Calculated properties

| formula | symmetry | system | functional | average volume per atom [Å3/atom] | measured |
|---|---|---|---|---|---|
| Ba2TiCuN | P4/mmm, #123 | - | HSEsol | 25.6 | - |
| YScCu2Si2 | Imm2, #44 | - | hybrid DFT (HSE06) | 17.4 | - |
| Sc4As3S | Cmmm, #65 | - | BEEF-vdW | 20.1 | - |
| SnWSe2Te2 | P3m1, #156 | - | r2SCAN+rVV10 | 25.8 | - |
| ScTeSe | Cm, #8 | - | DFT (LDA) | 25.4 | - |
| KCdCl2Br | P4/mmm, #123 | - | hybrid DFT (HSE06) | 30.1 | - |
| BaGa3Mg | I4mm, #107 | - | DFT (r2SCAN) | 24.1 | - |
| CdMgSSe | R3m, #160 | +1.5% (0001) biaxial strain | DFT-PBEsol | 25.7 | - |
| orthorhombic perovskite LaScO3 | - | -1.2% uniaxial deformation along [010] | DFT (r2SCAN) | 13.3 | unstrained LaScO3 (Pnma): volume = 13.31 Å³/atom (diffraction) |
| Ga7P3As3Sb | R3m, #160 | -1.2% uniaxial deformation along [0001] | DFT-PBEsol | 22.2 | - |
| NaAgPtF6 | P312, #149 | - | DFT-PBEsol | 15.3 | - |
| Li7O2Cl3 | I4/mmm, #139 | - | DFT-PBEsol | 12.3 | - |
| CuInSSe | I2_12_12_1, #24 | -2.25% uniaxial deformation along [001] | vdW-DF3-opt2 | 22.8 | - |
| ScNiGa5 | P4/mmm, #123 | - | DFT-PBEsol | 15.7 | - |
| TaNi2Si3 | P-4m2, #115 | - | HISS | 13.9 | - |
| ScNi4Au | F-43m, #216 | - | SevenNet-0 (machine-learned potential) | 13.2 | - |
| Al2SiS | I-42d, #122 | - | DFT-PBEsol | 21.5 | - |
| wurtzite MgTe | - | - | PBEsol+D3(BJ) | 32.2 | volume = 33.00 Å³/atom (diffraction) |
| CsMgSb | P4/nmm | - | DFT-PBEsol | 35.1 | - |
| NiCo2Sn2 | P3m1 | - | DFT-PBEsol | 14.9 | - |
| Sn2SeTe | R-3m, #166 | - | DFT (r2SCAN) | 29.7 | - |
| Ni5ZnSe | P4/mmm | - | hybrid DFT (HSE06) | 12.0 | - |
| InAuAs2 | P2/m, #10 | - | hybrid DFT (HSE06) | 22.6 | - |
| Sc2CF2 | P-3m1, #164 | - | DFT (r2SCAN) | 12.6 | - |
| Ga4SnSb2Te | I-42m | at 4 GPa | MS0 | 27.3 | - |
| orthorhombic OsB2 | Pmmn, #59 | - | TPSS | 9.2 | volume = 9.14 Å³/atom (diffraction) |
| CdHg2Zn2Se5 | R3m, #160 | - | Stillinger-Weber (force field) | 25.7 | - |
| LaPdGaZn | R3m, #160 | - | DFT-PBEsol | 20.5 | - |
| BeHg2Zn2Te5 | R3m, #160 | - | DFT (r2SCAN) | 30.1 | - |
| AuPbCl3 | Pm, #6 | - | DFT (r2SCAN) | 32.5 | - |
| Y3SeS2F3 | R32, #155 | - | DFT-PBEsol | 16.8 | - |
| AgCu5 | P4/mmm | -0.75% uniaxial strain along [110] | DFT (r2SCAN) | 12.4 | - |